compound	symmetry	case	method	remark	magnetic moment [μ_B/atom]	expt.
orthorhombic manganese phosphide(0 0 1) slab	-	11.7 Å thick	LDA	-	0.88	-
Ru2Al3	-	(001) film, about 14 Å thick, with Ti for the outermost Al	PBE	-	0.06	-
Sr2CrReO6 (strontium chromium rhenium oxide)	Fm-3m	-	PBE	doubtful	0.10	Sr2CrReO6 (Fm-3m): saturation moment per atom 0.129 μB (film, magnetometry)
Fe2O3	R-3c	(0001) surface, 4.4 Å film	PBEsol	doubtful	0.27	-